Computed values

ordered CaS0.75Se0.25 [No. 123], external pressure of 0.5 GPa; PBE0-1/3; theoretical minimum direct band gap: 4.532 eV
Hf2TiGeO8 [Cmmm]; r²SCAN; theoretical minimum direct band gap: 2.164 eV
HfMo2O8 [No. 164]; DD-RSH-CAM; theoretical minimum direct band gap: 6.620 eV
orthorhombic V2O5 [No. 59]; HSE06; theoretical minimum direct band gap: 3.746 eV; vs expt.: smallest direct gap 2.3 eV (powder, diffuse reflectance)
InNbO4 [I-4m2]; LDA; theoretical minimum direct band gap: 2.370 eV
InGaZnO4 [R3m]; DSH; theoretical minimum direct band gap: 4.348 eV; vs expt.: InGaZnO4 (R-3m): band gap 3.5 eV (single crystal)
Mg2ZnO3 [No. 71]; LDA; theoretical minimum direct band gap: 3.599 eV
NaCd2AlSe3S [No. 8]; r²SCAN; theoretical minimum direct band gap: 2.032 eV
GaSiP [No. 160]; r²SCAN; theoretical minimum direct band gap: 1.648 eV
CdPbSe2 [Pmc21]; SG4; theoretical minimum direct band gap: 1.645 eV
KCaAs [P4/nmm]; HSE06; theoretical minimum direct band gap: 2.215 eV
monoclinic ZrO2; HSE03; theoretical minimum direct band gap: 4.981 eV; vs expt.: smallest direct gap 5.3 eV (monoclinic, electron energy loss spectroscopy)